MoPt2-type VPt2 [Immm, orthorhombic] by r2SCAN meta-GGA => mean atomic volume 14.6 Å³/atom; vs measured: volume 14.39 Å³/atom (diffraction)
HfTiMn4Rh6 [C2/m, monoclinic] by DFT (PBE) => ΔHf -0.46 eV per atom
PbMgF6 [R-3] by DFT (PBE) => bulk modulus K 18 GPa
Pb2O(SeO4) [C2/m, monoclinic] by r2SCAN+rVV10 => theoretical density 7.39 g/cm³, energy above the lowest-energy combination of other phases -14 meV atom⁻¹, cohesive energy per atom 4.05 eV per atom
Ge2OsS2 [P2_1/c, monoclinic] by r2SCAN meta-GGA => total magnetic moment per atom 0.00 μB per atom
Lu2MnPt2 [Immm] by DFT (PBEsol) => ΔHf -0.83 eV per atom
CeSiO4 [I41/amd] by r2SCAN meta-GGA => total magnetic moment per atom 0.00 μB per atom
MnPCl8 [P4_2/n, tetragonal] by DFT (PBE) => mean atomic volume 38.5 Å³/atom
Mg4Mn2GeO8 [I4/mmm] by a study of an altermagnet's splitting in HSE06 (with r2SCAN's k-mesh correction) (remark: from a coarse k-mesh) => HSE06 mean altermagnetic band splitting 0.099 eV
K3U4O13 [I4/mmm, tetragonal] by r2SCAN meta-GGA => theoretical density 7.02 g/cm³, energy above the lowest-energy combination of other phases 120 meV atom⁻¹, cohesive energy per atom 6.10 eV per atom, total DOS at the Fermi energy 0.55 per eV per atom
Tl3TaSe6 [P1, triclinic] by r2SCAN meta-GGA => mean atomic volume 31.6 Å³/atom
NiPdSi [Pnma], no spin by r2SCAN meta-GGA => mean atomic volume 12.4 Å³/atom
Ca2LuF7 [Cmme, orthorhombic] by r2SCAN meta-GGA => ΔHf -4.24 eV per atom
Li4Cu2Se3 [I-4m2, tetragonal] by r2SCANh => mean atomic volume 16.8 Å³/atom
Cs3NiO2(O2)2 [P-1, triclinic] by r2SCAN meta-GGA => mean atomic volume 23.0 Å³/atom
KNi2F6 [P4/mmm, tetragonal] by r2SCAN+U => ΔHf -2.29 eV per atom
Li5Fe2Cr3O10 [C2/m, monoclinic] by DFT (PBE) => theoretical density 4.36 g/cm³, energy above the lowest-energy combination of other phases 19 meV atom⁻¹, cohesive energy per atom 4.93 eV per atom
RbKTc2Cl6 [Fm-3m] by r2SCAN meta-GGA => ΔHf -1.18 eV per atom
Li2BeGe [F-43m, cubic] by r2SCAN meta-GGA => ΔHf -0.24 eV per atom
Cr3AlB2 [Pmmm] by r2SCAN meta-GGA => total magnetic moment per atom 0.21 μB per atom
B2SbAs [I-42d, tetragonal] by HSE06 hybrid DFT => mean atomic volume 15.6 Å³/atom
kieserite-type MgSeO4·H2O by r2SCAN+rVV10 => calculated bandgap 4.54 eV
Ba(OH)F·H2O [Cm, monoclinic] by r2SCAN+rVV10 => total magnetic moment per atom 0.00 μB per atom
Ti3TaC2N2 [R-3m] by r2SCAN meta-GGA => ΔHf -1.41 eV per atom